{"compound": "orthorhombic scandium oxide (Sc2O3)", "space_group": "Pbcn, No. 60", "method": "DFT (PBEsol)", "remark": "doubtful: it includes the strain energy of another functional's geometry", "E_f [eV per atom]": -3.57, "experiment": "Sc2O3 (Mn2O3 type, Ia-3): formation enthalpy = -1908.6 kJ/mol (298 K)"}
{"compound": "Mo4Se5S3", "space_group": "Cm", "system": "sheet, 1 layer", "method": "PBE+D3(BJ)", "mh* (harmonic average over directions) [m₀]": 0.643}
{"compound": "B2 cobalt aluminide", "space_group": "Pm-3m, No. 221", "system": "(110) face, 8.1 Å thick", "method": "DFT (PBE)", "specific surface energy [J/m²]": 2.17}
{"compound": "rhombohedral nickel monoaluminide (NiAl)", "space_group": "R-3m, No. 166", "system": "(11-20) face, 8.1 Å thick", "method": "DFT (PBEsol)", "vacuum work function [eV]": 4.35, "experiment": "NiAl (CsCl structure (B2), Pm-3m): work function = 4.81 eV ((110) face, photoemission low-energy cutoff)"}
{"compound": "monoclinic Al6N5P", "space_group": "Cm, No. 8", "system": "neutral vacant Al site (Va_Al) (site 2 of 6), periodic cell with 36 atoms", "method": "HSE06@PBE", "remark": "doubtful", "calculated width of the largest electronic gap close to EF [eV]": 1.362}
{"compound": "monoclinic niobium diarsenide (NbAs2)", "space_group": "C2/m, No. 12", "system": "(100) face, 8.2 Å thick", "method": "DFT (PBE)", "vacuum work function [eV]": 4.60}
{"compound": "hexagonal InGaAlAs3", "space_group": "P63mc, No. 186", "system": "(10-10) face, 7.1 Å thick", "method": "MACE-MPA-0 (machine-learned potential)", "specific surface energy [J/m²]": 0.47}
{"compound": "trigonal GaAl3N4", "space_group": "P3m1, No. 156", "system": "neutral vacant Al site (Va_Al) (site 1 of 3), 32-atom supercell, elemental reference states", "method": "PBE+D3(BJ)", "remark": "doubtful: it includes the strain energy of another functional's geometry", "formation energy E_f [eV]": 9.40}
{"compound": "triclinic Mg4SnGeSi2N8", "space_group": "P1, No. 1", "method": "MACE-MPA-0 (machine-learned potential)", "E_f [eV per atom]": -0.86}
{"compound": "monoclinic CaCdI4", "space_group": "P2/m, No. 10", "system": "freestanding sheet, 2 layers thick", "method": "PBE+D3(BJ)", "ionization potential [eV]": 6.48}
{"compound": "γ′-Cu3Al", "system": "(100) face, 8.5 Å thick", "method": "DFT-LDA", "N(E) within ~0.2 eV of EF [states/eV per atom]": 0.404}
{"compound": "rhombohedral B2NP", "space_group": "R3m, No. 160", "system": "substitutional C on the P site (C_P), 1 out of 7", "method": "DFT-LDA", "ΔE_sub [eV]": -0.92}
{"compound": "Ga2TeSe", "space_group": "P3m1", "system": "sheet, 1 layer", "method": "DFT (r2SCAN)", "remark": "doubtful: it includes the strain energy of another functional's geometry", "E_f [eV per atom]": -0.53}
{"compound": "wurtzite indium nitride", "system": "(10-10) face, 12.2 Å thick", "method": "r²SCAN+D3(BJ)", "remark": "doubtful: it includes the strain energy of another functional's geometry", "specific surface energy [J/m²]": 1.61}
{"compound": "tetragonal GaAl2PAs2", "space_group": "I-4m2, No. 119", "method": "HSE06@PBE", "calculated Eg^dir [eV]": 2.034}
{"compound": "hexagonal Rb3Sb", "space_group": "P63/mmc", "system": "(0001) surface, 5.6 Å film", "method": "revPBE+D3(BJ)", "ionization potential [eV]": 1.93, "experiment": "Rb3Sb (P63/mmc): ionisation energy = 2.2 eV (film, effective photoemission threshold of photocathode)"}
{"compound": "monoclinic InGaO3", "space_group": "C2/m", "system": "(100) surface, 12.9 Å film", "method": "PBEsol+D3(BJ)", "ionization potential [eV]": 6.66}
{"compound": "CuPt-ordered GaAlAs2", "system": "(11-20) face, 4.1 Å thick", "method": "DFT (r2SCAN)", "remark": "doubtful: it includes the strain energy of another functional's geometry", "specific surface energy [J/m²]": 0.63}
{"compound": "Sb2SeTe2", "space_group": "Pm", "system": "sheet, 1 layer", "method": "PBE+D3(BJ)", "remark": "doubtful", "electron affinity [eV]": 4.41}
{"compound": "trigonal NiAuSn2", "space_group": "P-3m1, No. 164", "method": "PET-OMat-S (machine-learned potential)", "E_f [eV per atom]": -0.23}
{"compound": "CaF2", "space_group": "Fm-3m", "system": "neutral O interstitial, 24-atom cell", "method": "HSE06+D3(BJ)", "calculated width of the largest electronic gap close to EF [eV]": 6.178, "calculated E_gap (HOMO-LUMO) [eV]": 6.178, "experiment": "undoped CaF2 (Fm-3m): band gap = 12.0 eV (298 K)"}
{"compound": "monoclinic Y2Sc6AlInN10", "space_group": "Pm, No. 6", "method": "HSE03", "calculated energy band gap [eV]": 1.13}
{"compound": "triclinic lanthanum yttrium oxide (LaYO3)", "space_group": "P1, No. 1", "system": "neutral vacant O site (Va_O) (site 7 of 9), periodic cell with 30 atoms", "method": "DFT (PBE)", "mean outward NN displacement Δr around the defect [angstrom]": 0.053, "maximum change in position of a host atom [angstrom]": 0.174}
{"compound": "BC2N", "space_group": "P2221", "system": "S substituting for N, 12.5% S", "method": "DFT (PBE)", "cell parameter a [angstrom]": 3.677, "lattice constant b [angstrom]": 3.699, "c [angstrom]": 3.666, "average nearest-neighbor distance at the 4-coordinate dopant site [angstrom]": 1.800, "change in cell volume per atom [%]": 5.243}
{"compound": "monoclinic Cs2LiGaH4F2", "space_group": "C2/m, No. 12", "method": "DFT (PBE)", "remark": "doubtful: it includes the strain energy of another functional's geometry", "alloy formation enthalpy from the P-3m1 parent compounds Cs2LiGaF6 and Cs2LiGaH6 [meV per atom]": -12.82}
{"compound": "Ga3AsSb2", "space_group": "P3m1", "system": "(11-20) surface, 6.3 Å film", "method": "DFT (PBEsol)", "vacuum work function [eV]": 4.74}
{"compound": "CaFe2PAs", "space_group": "I4mm", "system": "(100) surface, 7.7 Å film", "method": "DFT-LDA", "remark": "doubtful", "vacuum work function [eV]": 4.34}
{"compound": "tetragonal WMo", "space_group": "P4/mmm, No. 123", "system": "(110) face, 4.5 Å thick", "method": "DFT (PBE)", "vacuum work function [eV]": 4.47}
{"compound": "monoclinic ZnCdV2O7", "space_group": "C2, No. 5", "method": "DFT (PBEsol)", "G_VRH [GPa]": 23.94, "E_VRH [GPa]": 66.63, "maximum phonon frequency at Γ (simulation cell) [cm-1]": 902.9, "Poisson's ratio from the Hill-averaged bulk and shear moduli": 0.391, "polycrystalline longitudinal sound velocity [km/s]": 5.421, "vt (polycrystal) [km/s]": 2.290}
{"compound": "rock-salt titanium nitride", "method": "DFT (PBEsol)", "average volume per atom [Å³ per atom]": 9.3, "experiment": "volume = 9.49 Å³/atom (diffraction)"}
{"compound": "orthorhombic nickel diantimonide (NiSb2)", "space_group": "Pnnm, No. 58", "system": "(010) face, 12.6 Å thick", "method": "DFT (PBEsol)", "average nearest-neighbor distance [angstrom]": 2.489, "z_max − z_min of the slab's atomic positions [angstrom]": 11.24, "minimum interatomic distance [angstrom]": 2.447}
{"compound": "trigonal Ga6P5As", "space_group": "P3m1, No. 156", "system": "neutral Ga-on-P antisite defect (Ga_P) (site 3 of 5), 36-atom supercell, elemental reference states", "method": "DFT (r2SCAN)", "remark": "doubtful: it includes the strain energy of another functional's geometry", "formation energy E_f [eV]": 2.87}